{"compound": "InZnCuBa", "space_group": "R3m, #160", "method": "PET-OMAD-S (machine-learned potential)", "atomic volume [Å3/atom]": 25.5}
{"compound": "In2GaTe2Se", "space_group": "P-3m1", "system": "+3% biaxial strain in the (11-20) plane", "method": "LDA", "atomic volume [Å3/atom]": 26.4}
{"compound": "MgBaSe2O6", "space_group": "R-3, #148", "method": "r²SCAN", "atomic volume [Å3/atom]": 14.9}
{"compound": "Nb3Au2", "space_group": "I4/mmm", "system": "-1.2% biaxial strain in the (001) plane", "measured": "unstrained Nb3Au2 (I4/mmm): volume = 17.34 Å³/atom (diffraction)", "method": "mBEEF", "atomic volume [Å3/atom]": 17.0}
{"compound": "RuWNbC3", "space_group": "Amm2, #38", "method": "r²SCAN", "atomic volume [Å3/atom]": 10.5}
{"compound": "LaBiO4", "space_group": "C2/c", "method": "r2SCAN+D4", "atomic volume [Å3/atom]": 14.7}
{"compound": "AgKCsSb", "space_group": "Ama2, #40", "method": "GGA-PBEsol", "atomic volume [Å3/atom]": 37.1}
{"compound": "ordered Zn0.5Hg0.5Te", "space_group": "P3m1, #156", "method": "WC", "atomic volume [Å3/atom]": 31.9}
{"compound": "cubic scandium nitride", "measured": "volume = 10.94 Å³/atom (diffraction)", "method": "GGA-PBEsol", "atomic volume [Å3/atom]": 11.2}
{"compound": "CaSr2O3", "space_group": "P-3m1, #164", "method": "HSE06", "atomic volume [Å3/atom]": 16.0}
{"compound": "ordered Si0.5Ge0.3Sn0.2", "space_group": "R3m, #160", "system": "at 4 GPa", "method": "r²SCAN", "atomic volume [Å3/atom]": 22.5}
{"compound": "monoclinic zirconia", "space_group": "P2_1/c, #14", "measured": "volume = 11.73 Å³/atom (298 K, diffraction)", "method": "LDA", "atomic volume [Å3/atom]": 11.4}
{"compound": "RhNi3", "space_group": "Pm-3m, #221", "method": "r²SCAN", "atomic volume [Å3/atom]": 11.5}
{"compound": "KAuICl", "space_group": "Cm", "method": "MS-B86bl", "atomic volume [Å3/atom]": 51.7}
{"compound": "Pd2Si", "space_group": "I4/mmm", "measured": "Pd2Si (P-62m): volume = 13.94 Å³/atom (diffraction)", "method": "GGA-PBEsol", "atomic volume [Å3/atom]": 15.1}
{"compound": "Sc4In2CN", "space_group": "P-3m1", "method": "mBEEF", "atomic volume [Å3/atom]": 17.9}
{"compound": "InSbO3", "space_group": "R3m, #160", "system": "at 6 GPa", "method": "GGA-PBEsol", "atomic volume [Å3/atom]": 14.6}
{"compound": "In2SbS", "space_group": "P4/mmm, #123", "method": "HSE06", "atomic volume [Å3/atom]": 25.2}
{"compound": "Na2ZnSiTe4", "space_group": "I-4", "method": "r²SCAN", "atomic volume [Å3/atom]": 32.9}
{"compound": "Nb2TaAsP2", "space_group": "Imm2, #44", "method": "r2SCAN0", "atomic volume [Å3/atom]": 16.1}
{"compound": "Nb2Cr3Mo", "space_group": "R-3m", "system": "-0.5% biaxial strain in the (0001) plane", "method": "PET-OMat-S (machine-learned potential)", "atomic volume [Å3/atom]": 14.8}
{"compound": "NaCl-type barium polonide", "method": "PBEsol0", "atomic volume [Å3/atom]": 44.3}
{"compound": "Al2Mo3V3C4", "space_group": "P-3m1, #164", "method": "PET-OMat-S (machine-learned potential)", "atomic volume [Å3/atom]": 11.8}
{"compound": "Ag5Pt3", "space_group": "R-3m, #166", "method": "GGA-PBEsol", "atomic volume [Å3/atom]": 15.8}
{"compound": "GaY4N5", "space_group": "Immm, #71", "method": "GGA-PBEsol", "atomic volume [Å3/atom]": 13.5}
{"compound": "Bi2Mg2Ca", "space_group": "P-3m1, #164", "system": "-1.5% biaxial strain in the (0001) plane", "measured": "unstrained Bi2Mg2Ca (P-3m1): volume = 29.76 Å³/atom (diffraction)", "method": "GGA-PBEsol", "atomic volume [Å3/atom]": 28.9}
{"compound": "SiSSe", "space_group": "Ima2", "system": "at 8 GPa", "method": "r2SCAN+D3(BJ)", "atomic volume [Å3/atom]": 20.3}
{"compound": "MnRb2I4", "space_group": "I4/mmm, #139", "method": "r²SCAN", "atomic volume [Å3/atom]": 43.4}
{"compound": "SnSrBa", "space_group": "P4/nmm, #129", "method": "r²SCAN", "atomic volume [Å3/atom]": 42.7}
{"compound": "MgCd2SeTe2", "space_group": "P3m1", "method": "PET-OMAD-S (machine-learned potential)", "atomic volume [Å3/atom]": 31.6}
{"compound": "rock-salt NaBr", "space_group": "Fm-3m", "system": "+1% uniaxial strain along [110]", "measured": "unstrained NaBr (Fm-3m): volume = 26.64 Å³/atom (diffraction)", "method": "PET-OMAD-S+D3(BJ) (machine-learned potential)", "atomic volume [Å3/atom]": 24.6}
{"compound": "NaLiSrSiO4", "space_group": "I-4", "system": "-2% biaxial strain in the (001) plane", "method": "r²SCAN", "atomic volume [Å3/atom]": 11.8}